First-principles data

Q: What does PBEsol give for SnGeSeTe in Pmmm, orthorhombic?
A: The shear modulus (Hill average) is 37.00 GPa, the Young's modulus (Hill average) is 90.64 GPa, the Poisson's ratio (Hill average) is 0.225, the longitudinal speed of sound in a polycrystal is 4.073 km/s, the transverse speed of sound in a polycrystal is 2.426 km/s and the elastic Debye temperature is 268.9 K.

Task: estimate the r²SCAN result for Ti3La4O12 in R-3, rhombohedral (+0.8% biaxial strain in the (0001) plane) (remark: doubtful).
Answer: electron effective mass 2.01 m_e

Q: What does r²SCAN give for scheelite-type LuVO4 in I41/a (+1.6% uniaxial strain along [100])?
A: The calculated band gap is 2.85 eV.
Experimentally, unstrained LuVO4 (I41/amd) has a band gap of 3.8 eV (single crystal).

Q: What does PBEsol give for Ir2MnTa in Pmmm, orthorhombic (at 4 GPa) (remark: not the ground state)?
A: The density of states within about 0.4 eV of the Fermi level is 0.819 states/eV per atom and the largest spin moment on one atom is 1.939 μB.

Q: What does PBEsol+SOC give for Ni4Co3Fe in Immm, orthorhombic?
A: The calculated band gap is 0.00 eV.

Q: What does PBEsol give for Sn2In3Au4Sb in P3m1, trigonal?
A: The formation energy is -0.19 eV/atom.

Q: What does PBEsol+D3(BJ) give for Al2Rb2Se3S in P1, triclinic (at 4 GPa)?
A: The calculated smallest direct gap is 3.193 eV.

Q: What does LAK give for Ni2RuMgC in P4/mmm, tetragonal?
A: The density of states within about 0.2 eV of the Fermi level is 0.266 states/eV per atom.

Q: What does r²SCAN give for Co3Ge2 in P4/mmm, tetragonal?
A: The largest spin moment on one atom is 2.076 μB.

Task: estimate the HSE06 result for MnB2SiO6 in R-3, rhombohedral.
Answer: calculated band gap 6.07 eV

Task: estimate the PBEsol result for HgAu2SiS3Se in Cm, monoclinic (remark: doubtful: the gap is so narrow that the bands may be inverted).
Answer: hole mass (harmonic mean over directions) 0.350 m_e

Task: estimate the vdW-DF-cx result for Sn2Si5C in I-4, tetragonal (+2.4% biaxial strain in the (001) plane).
Answer: volume 20.7 Å³/atom

Q: What does PET-OMat-S (machine-learned potential) give for VFeCoAg in Pmmm?
A: The shear modulus (Hill average) is 80.80 GPa, the Young's modulus (Hill average) is 202.9 GPa, the Poisson's ratio (Hill average) is 0.256, the longitudinal speed of sound in a polycrystal is 5.320 km/s, the transverse speed of sound in a polycrystal is 3.047 km/s and the elastic Debye temperature is 428.1 K.

Q: What does PET-OMat-S (machine-learned potential) give for InNi2Gd2 in P4/mbm, tetragonal?
A: The volume is 20.7 Å³/atom.

Q: What does rev-vdW-DF2 give for Se in Pnnm?
A: The hole mass (harmonic mean over directions) is 1.109 m_e.
In the lab, Se (trigonal, P3121) shows a hole mass of 1.4 m_e (density-of-states).

Task: estimate the PBEsol result for CuHfSiAs in P4/nmm, tetragonal.
Answer: density of states within about 0.2 eV of the Fermi level 0.178 states/eV per atom

Task: estimate the HSE06 result for Ta2O5 in Pmmn (-1% uniaxial strain along [100]).
Answer: calculated smallest direct gap 4.168 eV
When unstrained Ta2O5 (Amm2) is measured, the band gap is 4.0 eV (powder, diffuse reflectance).

Task: estimate the PBEsol result for LaCoZn3 in Pm-3m (at 15 GPa).
Answer: magnetic moment 0.00 μB/atom

Q: What does PBEsol give for Be3MgGe4P8 in C2, monoclinic (-2.25% biaxial strain in the (001) plane, other dimensions held) (remark: doubtful: two programs disagree under PBEsol)?
A: The energy relative to the unstrained cell is 12.75 meV/atom.

Task: estimate the r²SCAN result for CoRuZr4 in I422, tetragonal (remark: doubtful: two programs disagree under PBEsol).
Answer: extinction coefficient at 589 nm 3.492

Q: What does r²SCAN+D3(BJ) give for TaW2SnS8 in P3m1 (+3% uniaxial strain along [11-20])?
A: The volume is 19.7 Å³/atom.

Task: estimate the PBEsol+D3(BJ) result for Au3Cu2 in P-3m1.
Answer: density of states within about 0.2 eV of the Fermi level 0.319 states/eV per atom

Q: What does rVV10 give for KrF3 in P21/c, monoclinic?
A: The volume is 16.4 Å³/atom.

Q: What does r²SCAN+rVV10 give for VTaSSe3 in P3m1, trigonal?
A: The formation energy is -0.96 eV/atom.

Task: estimate the PBEsol+DMFT result for MnZnNa2Cl6 in R3, rhombohedral.
Answer: largest lasting moment of a d shell in the paramagnet 4.850 μB and largest instantaneous moment of a d shell 4.865 μB

Q: What does MACE-MPA-0 (machine-learned potential) give for Co3Fe2Ge in P-3m1, trigonal?
A: The elastic constant C44 is 81.69 GPa, the Poisson's ratio (Hill average) is 0.306, the longitudinal speed of sound in a polycrystal is 6.267 km/s, the transverse speed of sound in a polycrystal is 3.314 km/s and the elastic Debye temperature is 485.3 K.

Q: What does r²SCAN give for Bi4In2CuAu in P3m1, trigonal (-0.5% biaxial strain in the (0001) plane)?
A: The lattice constant a is 4.505 Å, the lattice constant c is 12.47 Å, the density is 10.05 g/cm³, the mean distance to the nearest neighbour is 2.927 Å, the shortest distance from In to its first shell of neighbours is 2.933 Å and the longest distance from In to its first shell of neighbours is 3.506 Å.

Q: What does r²SCAN give for CdMg7 in P-6m2, hexagonal?
A: The density is 2.680 g/cm³, the mean distance to the nearest neighbour is 3.129 Å, the lattice constant a is 6.293 Å, the lattice constant c is 5.105 Å and the mean distance from the Cd site to its 12 nearest neighbours is 3.138 Å.

Task: estimate the PBEsol result for PdCo2Fe4Mn in I4/mmm, tetragonal.
Answer: magnetic moment 2.15 μB/atom

Task: estimate the AM05 result for AlTi2BaO6 in Cm, monoclinic.
Answer: magnetic moment 0.09 μB/atom

Q: What does SevenNet-l3i5 (machine-learned potential) give for Ta2VSiC4 in R3m, rhombohedral?
A: The formation energy is -0.23 eV/atom.

Q: What does optB88-vdW give for Ti3SrBa2O9 in Cm, monoclinic (+4.5% shear strain between [001] and [100])?
A: The hole mass (harmonic mean over directions) is 1.341 m_e.